Task: estimate the PBEsol result for orthorhombic perovskite BaTiO3 (at p = 10 GPa).
Answer: mean atomic volume 12 Å³/atom
Experiment gives BaTiO3 (Amm2) at ambient pressure a volume of 12.85 Å³/atom (diffraction).

Task: estimate the r2SCAN result for a sheet of Ga2SeS (remark: doubtful).
Answer: electron affinity χ 3.7 eV

Task: estimate the LDA (VWN) result for tetragonal HgZn2PAs (P4mm).
Answer: computed band gap Eg 0.0 eV

Q: What does PBE give for monoclinic Ru2Co2CuAl3 (P2/m) (+3% (001) biaxial strain)?
A: The mean atomic volume is 13 Å³/atom.

Q: What does PBEsol give for a nanosheet of AgBiPCl (biaxial in-plane strain ε = +2%) (remark: doubtful: the gap is so narrow that the bands may be inverted)?
A: The electron band mass is 0.17 mₑ.

Q: What does HSE06@PBE give for trigonal Ge3SSeTe (P3m1) ((11-20) plane strained biaxially by -2.25%, remaining dimensions unchanged) (remark: doubtful: the k-points may have missed a band edge, or a crossing of bands)?
A: The computed band gap Eg is 0.5 eV.

Q: What does PBE+D3(BJ) give for Hf3ZrSe8 (P2/m) (+0.75% biaxial strain in the (100) plane)?
A: The E_strain is 1.096 meV per atom and the direction-averaged in-plane stress σip (positive for tension) is 1.017 GPa.

Q: What does PBE+D3(BJ) give for tetragonal MgSn3O4 (P4mm) (at p = 8 GPa) (remark: doubtful: the gap is so narrow that the bands may be crossed or inverted)?
A: The computed band gap Eg is 0.1 eV.